Q: What does PW91 give for cubic niobium(III) nitride?
A: The cell volume per atom is 11 Å³/atom.
In the lab, it shows a volume of 10.50 Å³/atom (diffraction).

Task: estimate the PBE+D3(BJ) result for rhombohedral yttrium bismuth telluride YBiTe3 [No. 160] ((0001) plane strained biaxially by -0.8%).
Answer: cell volume per atom 33 Å³/atom

Task: estimate the PBE result for Hf2Zr2NbN5 [I4/mmm] (at 5 GPa).
Answer: cell volume per atom 11 Å³/atom

Q: What does MACE-MPA-0 (machine-learned potential) give for tetragonal ordered TiGa0.5Al0.5 [No. 123]?
A: The cell volume per atom is 16 Å³/atom.